Calculated properties

According to RS-DDH, Cs$_{4}$Sr$_{4}$P$_{2}$BiAs [I4mm, No. 107] has a theoretical E$_{g}$ of 1.9 eV.
According to HSE06, delta-NiIn [Pm-3m, No. 221] has a theoretical E$_{g}$ of 0.0 eV.
According to HSE06, Pb$_{3}$CdSnS$_{5}$ [R3m, No. 160] (under uniaxial strain of -1% in the [0001] direction) has a theoretical E$_{g}$ of 0.7 eV.
At the evGW@r2SCAN level, SnGe$_{4}$SiN$_{8}$ [R3m, No. 160] shows a theoretical E$_{g}$ of 2.8 eV.
At the MS1 level, MnIn [P6/mmm, No. 191] (under uniaxial strain of -1% in the [11-20] direction) shows a theoretical E$_{g}$ of 0.0 eV.
According to DD-RSH-CAM, BeCdSe$_{2}$ [I-42d, No. 122] has a theoretical E$_{g}$ of 3.2 eV.
At the HSE06 level, Tl$_{2}$MnSnS$_{4}$ [I-42m, No. 121] shows a theoretical E$_{g}$ of 1.5 eV.
According to HSE06, Sn5GeSiC [Pm] has a theoretical E$_{g}$ of 0.0 eV.
According to SCAN, KYS$_{2}$ [P-3m1, No. 164] has a theoretical E$_{g}$ of 2.8 eV. When KYS2 (R-3m) is measured, the band gap is 4.01 eV (doped, band edge in photoluminescence excitation).
According to HSE06, Mo$_{4}$Al$_{3}$ [P6/mmm, No. 191] has a theoretical E$_{g}$ of 0.0 eV.
At the HSE06 level, Al3PSb2 [P3m1] (-0.8% uniaxial strain along [0001]) shows a theoretical E$_{g}$ of 0.9 eV.
According to HISS, Pd$_{5}$Sn [C2/m, No. 12] has a theoretical E$_{g}$ of 0.0 eV.